{"formula": "copper tin tungsten oxide (Cu2SnWO6)", "sg": "R-3", "xc": "PET-OMat-S (machine-learned potential)", "volume [Å³ per atom]": 11.4}
{"formula": "hcp nickel", "xc": "r²SCAN", "remark": "doubtful", "density of states at the Fermi level [states/eV per atom]": 1.582}
{"formula": "indium gallium phosphide (InGaP2)", "sg": "P3m1", "case": "under biaxial strain of -1.6% in the (0001) plane", "xc": "MACE-MPA-0 (machine-learned potential)", "energy relative to the unstrained cell [meV/atom]": 5.547, "mean in-plane stress, positive in tension [GPa]": -2.383}
{"formula": "MoWS3O", "sg": "Imm2", "xc": "r²SCAN", "remark": "doubtful: the cells may differ in a second way, such as a distortion that only some of them made, so their differences needn't come from the stated change", "formation energy [eV per atom]": -0.78}
{"formula": "VReS2Se2", "sg": "P3m1", "case": "under 1.5 GPa", "xc": "PBE+D3(BJ)", "lattice constant a [Å]": 3.176, "lattice constant c [Å]": 11.71, "density [g/cm³]": 7.457, "mean distance to the nearest neighbour [Å]": 2.398}
{"formula": "hcp Li", "sg": "P63/mmc", "xc": "GGA-PBE", "lattice constant a [Å]": 3.063, "lattice constant c [Å]": 4.993, "density [g/cm³]": 0.568, "mean distance to the nearest neighbour [Å]": 3.059, "expt.": "a = 3.111 Å (alpha, hcp (Mg type), below 72 K), density = 0.544 g/cm³ (hcp, 78 K, X-ray diffraction)"}
{"formula": "tungsten molybdenum sulfide (WMo3S8)", "sg": "Pmm2", "xc": "GFN1-xTB (tight binding)", "remark": "doubtful: it relaxed to a cell whose proportions differ from the given one's by over 8%", "theoretical smallest direct gap [eV]": 1.248}
{"formula": "manganese sulfide", "sg": "R-3m", "xc": "GGA-PBEsol", "volume [Å³ per atom]": 15.9, "expt.": "MnS (F-43m): volume = 21.95 Å³/atom (diffraction)"}
{"formula": "BaFe4Sb12", "sg": "Im-3", "xc": "SevenNet-0 (machine-learned potential)", "formation energy [eV per atom]": -0.21}
{"formula": "Ni2MnGa", "sg": "Fm-3m", "case": "+3% biaxial strain in the (111) plane", "xc": "GGA-PBEsol", "lattice constant a [Å]": 5.800, "density [g/cm³]": 8.252, "mean distance to the nearest neighbour [Å]": 2.435, "shortest distance from Ga to its first shell of neighbours [Å]": 2.432, "longest distance from Ga to its first shell of neighbours [Å]": 2.537, "strain normal to the (111) plane [%]": -1.420, "expt.": "unstrained Ni2MnGa (L2_1, Fm-3m): density = 8.14 g/cm³ (powder, X-ray density from cell with a = 5.823 A, X-ray diffraction); unstrained Ni2MnGa (cubic L2_1 Heusler austenite, Fm-3m): a = 5.825 Å (powder, neutron diffraction)"}
{"formula": "Cr3PtN", "sg": "Pm-3m", "case": "+3.6% biaxial strain in the (111) plane", "xc": "GGA-PBEsol", "net magnetic moment [μB per atom]": 0.31}
{"formula": "titanium molybdenum nitride (TiMoN)", "sg": "C2", "xc": "SevenNet-l3i5 (machine-learned potential)", "bulk modulus [GPa]": 220}
{"formula": "NiAs-type titanium monosulfide", "case": "-1.5% strain applied along the [11-20] axis", "xc": "GGA-PBEsol", "lattice constant c [Å]": 6.435, "density [g/cm³]": 4.675, "mean distance to the nearest neighbour [Å]": 2.444, "shortest distance from Ti to its first shell of neighbours [Å]": 2.444, "longest distance from Ti to its first shell of neighbours [Å]": 2.452, "mean transverse strain [%]": 0.404, "expt.": "unstrained TiS (NiAs type, P63/mmc): a = 3.299, c = 6.38 Å; unstrained TiS (hexagonal, P63/mmc): density = 4.46 g/cm³ (theoretical density)"}
{"formula": "lanthanum scandium aluminum oxide (La2ScAlO6)", "sg": "P4/mmm", "case": "under 10 GPa", "xc": "PET-OMAD-S (machine-learned potential)", "volume [Å³ per atom]": 11.5}
{"formula": "NbZr2O6", "sg": "P-3m1", "case": "-0.5% biaxial strain in the (11-20) plane", "xc": "PET-OMat-S (machine-learned potential)", "energy relative to the unstrained cell [meV/atom]": 0.697, "mean in-plane stress, positive in tension [GPa]": -2.017}
{"formula": "tungsten molybdenum telluride (WMoTe4)", "case": "two-dimensional crystal, uniaxially strained in-plane by -1.5%, normal to a shortest lattice vector", "xc": "PET-OMat-S (machine-learned potential)", "energy relative to the unstrained cell [meV/atom]": 2.092, "uniaxial stress, positive in tension [N/m]": -1.190}
{"formula": "cobalt zirconium silicide (Co2ZrSi6)", "sg": "P-3m1", "xc": "PET-OMat-S (machine-learned potential)", "remark": "without LO-TO splitting", "highest zone-center phonon frequency [cm⁻¹]": 400}
{"formula": "AgIn intermetallic", "sg": "P4/mmm", "case": "under biaxial strain of +1.2% in the (001) plane", "xc": "LDA", "density of states within about 0.2 eV of the Fermi level [states/eV per atom]": 0.341, "mean Fermi velocity [10⁵ m/s]": 11.66, "energy relative to the unstrained cell [meV/atom]": 2.202, "mean in-plane stress, positive in tension [GPa]": 1.511}
{"formula": "sodium manganese iron oxide (Na6Mn2FeO6)", "sg": "C2/c", "xc": "PBE+U", "lattice constant a [Å]": 12.69, "lattice constant b [Å]": 11.95, "lattice constant c [Å]": 6.176, "β of the conventional cell [°]": 117.7}
{"formula": "ReO3-type tungsten trioxide", "case": "under biaxial strain of +1% in the (001) plane", "xc": "GGA-PBE", "theoretical smallest direct gap [eV]": 1.645, "expt.": "unstrained WO3 (P21/c): smallest direct gap = 3.5 eV (direct optical gap, photoelectrochemical)"}
{"formula": "lead zirconate", "sg": "I4/m", "xc": "LDA", "remark": "doubtful: it includes the strain energy of another functional's geometry", "formation energy [eV per atom]": -2.71}
{"formula": "Na2CaFeF7", "sg": "Ima2", "xc": "PBE+U", "largest spin moment on one atom [μB]": 4.440}
{"formula": "HfTiN", "sg": "Cmmm", "case": "+3% biaxial strain in the (001) plane", "xc": "GGA-PBEsol", "lattice constant a [Å]": 7.159, "lattice constant b [Å]": 7.713, "lattice constant c [Å]": 3.079, "density [g/cm³]": 9.390, "mean distance to the nearest neighbour [Å]": 2.144, "shortest distance from Hf to its first shell of neighbours [Å]": 2.216}
{"formula": "Mo2PtAg intermetallic", "sg": "Pmm2", "case": "+2% strain applied along the [001] axis", "xc": "LDA", "density of states within about 0.2 eV of the Fermi level [states/eV per atom]": 0.583, "mean Fermi velocity [10⁵ m/s]": 3.858, "energy relative to the unstrained cell [meV/atom]": 5.998, "uniaxial stress, positive in tension [GPa]": 6.191}
{"formula": "Sc3Ta3Cd2 intermetallic", "sg": "P-4m2", "xc": "GGA-PBE", "volume [Å³ per atom]": 20.2}
{"formula": "Mg4Se3Te", "sg": "P3m1", "xc": "GGA-PBEsol", "lowest optical phonon at the zone centre (negative if imaginary) [cm⁻¹]": 33.25, "mean electronic relative permittivity": 5.014, "long-wavelength refractive index (mean over directions)": 2.239}
{"formula": "Nb2AsP", "sg": "Pc", "case": "-0.75% biaxial strain in the (001) plane", "xc": "GGA-PBE", "longest distance from As to its first shell of neighbours [Å]": 2.605, "strain normal to the (001) plane [%]": 0.712}
{"formula": "AgBS2", "sg": "R3m", "xc": "PET-OMAD-S (machine-learned potential)", "volume [Å³ per atom]": 15.8}
{"formula": "Si3Ge5", "sg": "Pm", "case": "under biaxial strain of -1% in the (010) plane", "xc": "GGA-PBE", "energy relative to the unstrained cell [meV/atom]": 2.412, "mean in-plane stress, positive in tension [GPa]": -1.706}
{"formula": "HfPt3Si4", "sg": "Pm", "case": "+1.6% uniaxial strain along [100]", "xc": "r²SCAN", "theoretical band gap [eV]": 0.00}
{"formula": "alpha-tin monoxide", "sg": "P4/nmm", "xc": "r²SCAN", "remark": "doubtful: it includes the strain energy of another functional's geometry", "formation energy [eV per atom]": -1.35, "expt.": "formation enthalpy = -285.8 kJ/mol (298 K, Barin thermochemical tables)"}
{"formula": "arsenic telluride", "sg": "C2/m", "xc": "r2SCAN+rVV10", "remark": "doubtful", "hole mass (harmonic mean over directions) [m_e]": 0.176, "expt.": "hole mass = 0.5 m_e"}